Simulation summary

| Compound | Symmetry | System | Functional | Result | observed |
|---|---|---|---|---|---|
| C4S6 | P21/c | -2% biaxial strain in the (010) plane | HSE06+D3 | length of lattice vector a 5.851 angstrom; lattice parameter b 6.890 angstrom; cell length c 10.54 angstrom; crystallographic density Dx 1.966 g/cm³; mean NN distance 1.615 angstrom; shortest S–neighbor distance in the first coordination shell 1.640 angstrom | C4S6 (P21/c): a = 5.805 Å (293 K, X-ray diffraction, on the paper's own axes) |
| Ga8N3As4Sb | P3m1 | - | DFT-r2SCAN | length of lattice vector a 3.750 angstrom; cell length c 24.93 angstrom; crystallographic density Dx 5.585 g/cm³; mean NN distance 2.190 angstrom | - |
| Sc4GeSe3 | P2/c | biaxial ε∥ = -3%, (001) plane | DFT-r2SCAN | length of lattice vector a 6.537 angstrom; lattice parameter b 7.539 angstrom; cell length c 6.847 angstrom; crystallographic density Dx 5.079 g/cm³; mean NN distance 2.664 angstrom; shortest Sc–neighbor distance in the first coordination shell 2.629 angstrom | - |
| intermetallic NbIr2Co | P4/mmm | - | DFT-PBEsol | length of lattice vector a 3.819 angstrom; cell length c 3.760 angstrom; crystallographic density Dx 16.24 g/cm³; mean NN distance 2.679 angstrom | - |
| cesium vanadium selenide CsVSe2 | C2/c | spin polarization neglected | DFT-PBEsol | length of lattice vector a 7.561 angstrom; lattice parameter b 12.65 angstrom; cell length c 5.728 angstrom; crystallographic density Dx 4.465 g/cm³; mean NN distance 2.672 angstrom | - |
| CuZrF6 | I4/m | - | DFT-r2SCAN | length of lattice vector a 5.490 angstrom; cell length c 8.345 angstrom; crystallographic density Dx 3.549 g/cm³; mean NN distance 1.950 angstrom | - |
| BaMn2Ge2 | I4/mmm | -2% biaxial strain in the (001) plane | DFT-PBEsol | length of lattice vector a 3.948 angstrom; cell length c 12.80 angstrom; crystallographic density Dx 6.532 g/cm³; mean NN distance 2.581 angstrom; shortest Ge–neighbor distance in the first coordination shell 2.388 angstrom; longest Ge bond length in the first coordination shell 2.388 angstrom | unstrained BaMn2Ge2 (I4/mmm): a = 4.47, c = 10.99 Å |
| intermetallic La3In2Ga | P-3m1 | biaxial ε∥ = -0.8%, (11-20) plane | DFT-r2SCAN | length of lattice vector a 5.478 angstrom; cell length c 6.716 angstrom; crystallographic density Dx 6.768 g/cm³; mean NN distance 3.314 angstrom; shortest In–neighbor distance in the first coordination shell 3.325 angstrom; longest In bond length in the first coordination shell 3.938 angstrom | - |
| lanthanum manganese platinum arsenide La2MnPt3As4 | P-4m2 | FM state | DFT-r2SCAN | length of lattice vector a 4.448 angstrom; cell length c 10.06 angstrom; crystallographic density Dx 10.15 g/cm³; mean NN distance 2.687 angstrom | - |
| C8H9NOS | P-1 | pressurized to 1.5 GPa | rVV10 | length of lattice vector a 5.507 angstrom; lattice parameter b 7.938 angstrom; cell length c 9.132 angstrom; crystallographic density Dx 1.560 g/cm³; mean NN distance 1.155 angstrom | - |
| C10H24P2O4 | C2/m | +1% [001] uniaxial strain | rVV10 | length of lattice vector a 12.27 angstrom; lattice parameter b 8.590 angstrom; cell length c 8.081 angstrom; crystallographic density Dx 1.203 g/cm³; mean NN distance 1.213 angstrom; shortest O–neighbor distance in the first coordination shell 1.270 angstrom | - |
| Mo4Te7Se | Cm | biaxial ε∥ = -3.6%, (100) plane | r2SCAN+rVV10 | length of lattice vector a 29.38 angstrom; lattice parameter b 3.389 angstrom; cell length c 5.868 angstrom; crystallographic density Dx 7.866 g/cm³; mean NN distance 2.655 angstrom; shortest Te–neighbor distance in the first coordination shell 2.696 angstrom | - |
| BaVSSe2 | Amm2 | no spin | DFT-PBEsol | length of lattice vector a 5.609 angstrom; lattice parameter b 6.787 angstrom; cell length c 11.91 angstrom; crystallographic density Dx 5.542 g/cm³; mean NN distance 2.606 angstrom | - |
| Xe | P63/mmc | pressurized to 4 GPa | HSE06+D3 | length of lattice vector a 3.931 angstrom; cell length c 6.421 angstrom; crystallographic density Dx 5.073 g/cm³; mean NN distance 3.931 angstrom; shortest Xe–neighbor distance in the first coordination shell 3.931 angstrom; longest Xe bond length in the first coordination shell 3.932 angstrom | Xe (P63/mmc): a = 4.34 Å (film, 26 K); Xe (fcc, Fm-3m) at ambient pressure: density 3.78 g/cm³ (4 K) |
| PtNiF2 | R-3m | +3.6% biaxial strain in the (0001) plane | r2SCAN+rVV10 | length of lattice vector a 2.847 angstrom; cell length c 25.26 angstrom; crystallographic density Dx 8.195 g/cm³; mean NN distance 2.191 angstrom; shortest F–neighbor distance in the first coordination shell 1.973 angstrom; longest F bond length in the first coordination shell 1.973 angstrom | - |
| TiMoNiSi3 | Amm2 | - | DFT-PBEsol | length of lattice vector a 3.407 angstrom; lattice parameter b 3.617 angstrom; cell length c 13.05 angstrom; crystallographic density Dx 5.924 g/cm³; mean NN distance 2.432 angstrom | - |
| zinc tin oxide ZnSnO3 | R-3c | - | DFT-HSE06 | length of lattice vector a 5.309 angstrom; cell length c 14.07 angstrom; crystallographic density Dx 6.734 g/cm³; mean NN distance 1.954 angstrom | - |
| intermetallic Ni2CuIn2 | P-3m1 | biaxial ε∥ = -3%, (0001) plane | DFT-r2SCAN | length of lattice vector a 4.025 angstrom; cell length c 5.469 angstrom; crystallographic density Dx 8.887 g/cm³; mean NN distance 2.494 angstrom; shortest Cu–neighbor distance in the first coordination shell 2.438 angstrom; longest Cu bond length in the first coordination shell 2.438 angstrom | - |
| Sc2TiCu | P4/mmm | -0.5% uniaxial strain along [001] | DFT-r2SCAN | length of lattice vector a 3.118 angstrom; cell length c 7.765 angstrom; crystallographic density Dx 4.428 g/cm³; mean NN distance 2.878 angstrom; shortest Sc–neighbor distance in the first coordination shell 2.815 angstrom; longest Sc bond length in the first coordination shell 3.118 angstrom | - |
| TiMnCoSn | F-43m | - | DFT-r2SCAN | length of lattice vector a 6.023 angstrom; crystallographic density Dx 8.525 g/cm³; mean NN distance 2.608 angstrom | - |
| Sr2TaNO3 | Immm | biaxial ε∥ = +3%, (001) plane | DFT-HSE06 | length of lattice vector a 4.124 angstrom; lattice parameter b 4.175 angstrom; cell length c 12.43 angstrom; crystallographic density Dx 6.491 g/cm³; mean NN distance 2.146 angstrom; shortest N–neighbor distance in the first coordination shell 2.087 angstrom | - |
| lead cadmium sulfide Pb4CdS5 | I4 | - | DFT-HSE06 | length of lattice vector a 9.260 angstrom; cell length c 5.957 angstrom; crystallographic density Dx 7.161 g/cm³; mean NN distance 2.771 angstrom | - |
| Hf3SnSe7Te | P3m1 | - | r2SCAN+rVV10 | length of lattice vector a 3.794 angstrom; cell length c 25.32 angstrom; crystallographic density Dx 7.020 g/cm³; mean NN distance 2.699 angstrom; shortest Se–neighbor distance in the first coordination shell 2.674 angstrom; longest Se bond length in the first coordination shell 2.705 angstrom | - |
| GeSbTe3 | R3m | biaxial ε∥ = +4.5%, (0001) plane | r2SCAN+rVV10 | length of lattice vector a 4.281 angstrom; cell length c 28.77 angstrom; crystallographic density Dx 6.296 g/cm³; mean NN distance 2.975 angstrom; shortest Ge–neighbor distance in the first coordination shell 2.860 angstrom; longest Ge bond length in the first coordination shell 3.104 angstrom | - |
| intermetallic NbRh5 | Cmmm | - | DFT-r2SCAN | length of lattice vector a 3.853 angstrom; lattice parameter b 11.52 angstrom; cell length c 3.866 angstrom; crystallographic density Dx 11.76 g/cm³; mean NN distance 2.691 angstrom; shortest Nb–neighbor distance in the first coordination shell 2.688 angstrom | - |
| barium yttrium tin oxide Ba2Y2Sn2O | I4/mmm | - | DFT-r2SCAN | length of lattice vector a 4.839 angstrom; cell length c 18.25 angstrom; crystallographic density Dx 5.485 g/cm³; mean NN distance 2.861 angstrom | - |
| Zr2Si | I4/mcm | +2.4% uniaxial strain along [110] | DFT-r2SCAN | length of lattice vector a 6.694 angstrom; cell length c 5.265 angstrom; crystallographic density Dx 5.929 g/cm³; mean NN distance 2.775 angstrom; shortest Zr–neighbor distance in the first coordination shell 2.825 angstrom; longest Zr bond length in the first coordination shell 3.618 angstrom | unstrained Zr2Si (tetragonal, I4/mcm): a = 6.612 Å, density 5.99 g/cm³ (theoretical density) |
| vacancy-ordered double perovskite Rb2SeBr6 | Fm-3m | +1.2% [111] uniaxial strain | DFT-HSE06 | length of lattice vector a 10.77 angstrom; crystallographic density Dx 3.880 g/cm³; mean NN distance 2.838 angstrom; shortest Rb–neighbor distance in the first coordination shell 3.790 angstrom; longest Rb bond length in the first coordination shell 3.838 angstrom; avg. transverse strain εT -0.288 % | - |
| intermetallic Ti8Co3Ag | P4/mmm | - | DFT-r2SCAN | length of lattice vector a 2.987 angstrom; cell length c 20.31 angstrom; crystallographic density Dx 6.119 g/cm³; mean NN distance 2.650 angstrom | - |
| Ga5As2Sb3 | I-4m2 | +1.6% [110] uniaxial strain | DFT-HSE06 | length of lattice vector a 4.240 angstrom; cell length c 29.56 angstrom; crystallographic density Dx 5.397 g/cm³; mean NN distance 2.574 angstrom; shortest Ga–neighbor distance in the first coordination shell 2.514 angstrom; longest Ga bond length in the first coordination shell 2.634 angstrom | - |
| Hf2Ge | I4/mcm | +1.5% uniaxial strain along [001] | DFT-r2SCAN | length of lattice vector a 6.576 angstrom; cell length c 5.373 angstrom; crystallographic density Dx 12.28 g/cm³; mean NN distance 2.779 angstrom; shortest Ge–neighbor distance in the first coordination shell 2.687 angstrom; longest Ge bond length in the first coordination shell 2.825 angstrom | unstrained Hf2Ge (I4/mcm): a = 6.596, c = 5.291 Å (polycrystal, X-ray powder diffraction) |
| indium tin selenide In4SnSe8 | R3m | +3% [1-100] uniaxial strain | DFT-r2SCAN | length of lattice vector a 8.113 angstrom; cell length c 19.41 angstrom; crystallographic density Dx 5.582 g/cm³; mean NN distance 2.652 angstrom; shortest Sn–neighbor distance in the first coordination shell 2.647 angstrom; longest Sn bond length in the first coordination shell 2.934 angstrom | - |